Simulation summary

At the r2SCAN level, the Fe-Co compound FeCo2 (#187) shows an average DOS within approximately ±0.4 eV of the Fermi level of 0.924 states/eV per atom, a spin polarization near the Fermi level of -72.52 % and a maximum local spin moment of 2.743 Bohr magnetons.
At the r2SCAN level, the Hf-Al-Sn compound Hf6AlSn (#200) shows a formation enthalpy of -0.19 eV per atom.
According to rev-vdW-DF2, a nanosheet of C (bilayer, parallel stacking, C above a hollow site) has a bilayer binding energy of 0.357 J/m2.
At the rVV10 level, a nanosheet of chromium selenide CrSe2 shows a lattice constant a of 3.483 angstrom, an avg. NN distance rNN of 2.511 angstrom and an out-of-plane distance between the outermost atoms of 3.008 angstrom.
According to PET-MAD-S 1.6 (machine-learned potential), HfZrTi2Ge4 (Pmm2) (2 + 2 superlattice) has a cell volume per atom of 17.3 Å³/atom.
According to PBE, the scandium tantalum niobium oxide Sc2TaNbO8 (#65) (periodic 2/2 multilayer) has a formation enthalpy of -3.08 eV per atom.
At the PBEsol level, KGeSb (#186) (remark: doubtful: the gap is so narrow that the bands may be inverted) shows an average electron effective mass of 0.08 m₀.
At the PBE level, the cesium selenide Cs2Se (#225) shows a cell volume per atom of 51.3 Å³/atom.
According to LAK, WO3 (Pm-3m) has a cell volume per atom of 13.9 Å³/atom. When WO3 (P21/c) is measured, the volume is 13.24 Å³/atom (diffraction).
According to PBEsol, the vanadium tantalum niobium oxide V2TaNbO8 (#115) (periodic 2/2 multilayer) has a net spin moment of 0.31 Bohr magnetons per atom.
According to rVV10, the tantalum niobium molybdenum sulfide TaNbMo2S8 (#6) (periodic 1/1 multilayer) has an average DOS within approximately ±0.4 eV of the Fermi level of 0.535 states/eV per atom, a Hill shear modulus of 32.59 GPa, an E_VRH of 81.71 GPa and a Poisson's ratio νH in the Hill approximation of 0.254.
According to r²SCAN+D3(BJ), a nanosheet of indium gallium selenide InGaSe2 (bilayer, one layer rotated by 180°, Se directly above Se) has a computed energy band gap of 1.57 eV.